Simulation summary

Formula & Symmetry & System & Functional & Cell volume per atom [Å³/atom] & measured \\
\hline
Al3GaP2As2 & #38 & - & PET-OMAD-S (machine-learned potential) & 21.6 & - \\
Zr3Ge3Ta2C2 & #69 & - & PET-MAD-S 1.6 (machine-learned potential) & 16.6 & - \\
InHBr & #71 & - & PBEsol & 26.1 & - \\
yttrium orthoscandate & #161 & - & r2SCAN & 12.8 & - \\
SiGe4C & P3m1 & - & LDA & 17.9 & - \\
AlVO4 & Cmcm & - & PBEsol & 10.8 & - \\
ZrTiS4 & #164 & - & LDA & 19.0 & - \\
CoCu5 & #123 & +0.75% [001] uniaxial strain & MEAM (force field) & 11.8 & - \\
TiWN2 & #25 & - & PET-OMAD-S (machine-learned potential) & 9.7 & - \\
Cu3NbSe3Te & #160 & - & WC & 22.7 & - \\
InAl3P4 & P-43m & - & BLYP & 22.9 & - \\
NBT & #146 & - & r²SCAN+D3(BJ)-ATM & 11.6 & - \\
In4P2AsSb & #156 & - & PBEsol & 28.2 & - \\
Lu4SnN2S & #187 & - & r²SCAN+SOC & 17.6 & - \\
SnGeSe4 & #12 & under biaxial strain of +1.5% in the (100) plane & LDA & 23.0 & - \\
cubic cuprous nitride & - & under biaxial strain of +1.5% in the (001) plane & PET-OMat-S (machine-learned potential) & 14.2 & unstrained Cu3N (Pm-3m): volume 13.87 Å³/atom (diffraction) \\
AgTeO & P1 & - & PET-OMAD-S (machine-learned potential) & 19.1 & - \\
B19 WIr & - & under biaxial strain of +0.75% in the (100) plane & MS1 & 14.8 & unstrained WIr (Pmma): volume 14.78 Å³/atom (diffraction) \\
CdSiPBi & #24 & +2.4% [010] uniaxial strain & LDA & 25.9 & - \\
silver aluminum diselenide & #156 & - & r2SCAN & 21.4 & AgAlSe2 (I-42d): volume 23.83 Å³/atom (diffraction) \\
ScAg3As2O8 & C2/m & +1% uniaxial strain along [010] & r²SCAN+D3(BJ)-ATM+SOC & 13.3 & - \\
L21 TiCu2Al & - & - & PET-OMat-S (machine-learned potential) & 13.6 & volume 13.66 Å³/atom (diffraction) \\
In4N3Sb & #6 & - & PET-OMat-S (machine-learned potential) & 20.0 & - \\
FeB-type titanium monosilicide & #62 & under biaxial strain of -0.5% in the (001) plane & LAK & 14.9 & - \\
HfTi2SiO8 & #35 & - & r2SCAN & 10.2 & - \\
zinc-blende CdSe & F-43m & - & PET-OMat-S (machine-learned potential) & 29.9 & CdSe (P63mc): volume 28.05 Å³/atom (diffraction) \\
Sc2NbVO7 & #8 & - & HSE06 & 13.5 & - \\
BaMg2O3 & #71 & P = 4 GPa & WC & 12.9 & - \\
antiperovskite La3InO & #221 & P = 1.5 GPa & r2SCAN & 25.8 & - \\
gadolinium disilicate & #12 & - & rigid-ion Morse (force field) & 13.6 & Gd2Si2O7 (P-1): volume 12.29 Å³/atom (diffraction) \\
BiSc3Te6 & #160 & - & rVV10 & 32.0 & - \\
Cs2AgAs & #63 & under biaxial strain of +3% in the (001) plane & PET-OMAD-S (machine-learned potential) & 36.3 & - \\